DFT results

DFT-r2SCAN run on Pd2Ag5Au5 (C2/m) finished: shear modulus = 34 GPa, Young modulus = 94 GPa
DFT-r2SCAN run on PbHf3B5 (R-3m), (0001) surface plane (remark: on (0001), next to Pb) finished: r2SCAN E_act for surface dissociation of H2 (gas-phase initial state) = 1.89 eV, r2SCAN dissociative adsorption energy of H2 (adjacent fragments) = 1.53 eV, r2SCAN TS energy for H2 dissociation relative to the gas-phase molecule and clean surface = 1.89 eV
DFT-HSE06 run on MgSi2O5 (Cmme) finished: calculated smallest valence-to-conduction band separation at the same k-point = 6.87 eV
DFT-r2SCAN run on Ta3Sc6C6S2Cl (P-3m1) finished: mass density = 6.68 g/cm^3, energy relative to the most stable decomposition products = 0 meV atom⁻¹, atomization energy per atom = 6.88 eV atom⁻¹, DOS(EF) = 0.24 per eV per atom
DFT-r2SCAN run on Ba2Au3Zn (P6/mmm) finished: compression modulus = 47 GPa
DFT-r2SCAN run on Gd3K3O5NH (Cmc21) (remark: the magnetic order is undecided) finished: largest site-resolved magnetic moment = 6.87 Bohr magnetons, μ0M = 0.00 T, E(lowest non-FM order) − E(FM) = -4 meV per magnetic atom
DFT-HSE06 run on GaSc2SiSe4 (P-3m1) finished: calculated smallest valence-to-conduction band separation at the same k-point = 1.88 eV, calculated band gap with SOC = 1.23 eV, mass density = 4.05 g/cm^3, energy relative to the most stable decomposition products = 41 meV atom⁻¹
DFT-PBEsol run on Al2Cu2CaLi (Cmmm) finished: mass density = 3.69 g/cm^3, energy relative to the most stable decomposition products = 19 meV atom⁻¹, DOS(EF) = 0.37 per eV per atom
DFT-r2SCAN run on K5TlC3N6 (P1), (02-1) surface plane finished: γ_surf = 0.26 J m-2
DFT-r2SCAN run on B31 nickel monosilicide, (011) surface plane (remark: on (011), S next to Si, H to Ni and Si) finished: r2SCAN dissociative adsorption energy of H2S (adjacent fragments) = -1.22 eV
DFT-r2SCAN run on TiMn2Sr6Ge3O18 (Pmmm) finished: mass density = 5.92 g/cm^3
DFT-r2SCAN run on zirconium digermanide (Cmcm) finished: mass density = 7.17 g/cm^3, energy relative to the most stable decomposition products = -43 meV atom⁻¹, atomization energy per atom = 5.11 eV atom⁻¹, DOS(EF) = 0.26 per eV per atom
r2SCAN+rVV10 run on In17N12 (R3m) finished: E_form = -0.10 eV atom⁻¹
DFT-r2SCAN run on Al2AcN3 (Cmc21) finished: compression modulus = 147 GPa
DFT-HSE06 run on HfCuKSe3 (P21/m) finished: calculated VBM–CBM gap = 1.35 eV [lab value: band gap 1.3 eV (powder, diffuse reflectance)]
DFT-r2SCAN run on Cu2Mg3 (P4132), (310) surface plane finished: non-dissociative H2 adsorption energy with the r2SCAN functional = -0.15 eV
r2SCAN+rVV10 run on W3RbTe3 (P63/m), (10-10) surface plane finished: γ_surf = 0.28 J m-2
DFT-r2SCAN run on SnTiF6 (Fm-3m) finished: volume per atom = 19.4 Å³ per atom
DFT-PBEsol run on Ir3AlSi3 (P41) finished: mass density = 11.06 g/cm^3, energy relative to the most stable decomposition products = 67 meV atom⁻¹, DOS(EF) = 0.02 per eV per atom
DFT-r2SCAN run on W3TaHf2 (P63/mmc), (0001) surface plane finished: γ_surf = 3.17 J m-2
HSE06+D3 run on ZnBeTe2 (R3m) finished: magnetic moment = 0.00 μB per atom
DFT-HSE06 run on AlVP4O14 (P-1) finished: calculated VBM–CBM gap = 2.63 eV
r2SCAN+rVV10 run on ZrSc2N2 (R-3m), (0001) surface plane finished: E_vac − EF = 3.89 eV
the study of adsorption in HSE06 (starting from r2SCAN's structures) run on Ti4C3N (R-3m), (01-18) surface plane finished: HSE06-calculated hydrogen adsorption energy ΔE_H = -0.33 eV, HSE06-calculated nitrogen adsorption energy ΔE_N = 0.19 eV, E_ads(H) − E_ads(N) (HSE06) = -0.52 eV